Simulation summary

formula	symmetry	case	method	remark	calculated E_g (direct) [eV]	experimental value
Zn3MgSe2Te2	#156	-3.6% biaxial strain in the (0001) plane	evGW@r²SCAN	-	2.179	-
WZn3N4	#121	-1% biaxial strain in the (100) plane	DFT (PBEsol)	-	2.232	-
Cu2BeCl4	#121	-	PBEsol+D3(BJ)	-	2.238	-
AuRbSe	#63	-	r²SCANh	-	2.998	-
MgZnHfTiN4	P2/m	+2.4% biaxial strain in the (001) plane	r2SCAN meta-GGA	-	1.112	-
Zn2Cd2S3Te	#38	at 4 GPa	DFT-LDA	doubtful: the gap is so narrow that the bands may be crossed or inverted	0.133	-
In4Al3P4As3	R3m	-	DFT-LDA	-	0.744	-
TlCa2IO6	#146	-	HSE06 hybrid DFT	-	3.928	-
fergusonite LaNbO4	C2/c	-1% biaxial strain in the (010) plane	r²SCANh	-	5.273	unstrained LaNbO4 (monoclinic fergusonite, C2/c): band gap 4.35 eV (powder, UV-vis diffuse reflectance)
MgSnF6 (magnesium hexafluorostannate)	#148	-	GW (G0W0 from r²SCAN)	-	10.09	-
antifluorite Mg2Ge	Fm-3m	-	HISS	-	2.070	smallest direct gap 1.64 eV (antifluorite, E0 transition at k = 0, tentative assignment, electroreflectance)
Zn3BeSeTe3	#8	-	HSE06 hybrid DFT	-	2.018	-
Tl3KFr2Cl6	#38	-	HSE06 hybrid DFT	-	4.047	-
CdMgS2	#122	-	DFT (PBEsol)	-	2.100	-
Zr4HfSe10	#164	+3% uniaxial strain along [11-20], other dimensions held	PBE0-1/3	-	2.761	-
Al3Ga4InP8	#160	-	PBEsol+D3	-	1.244	-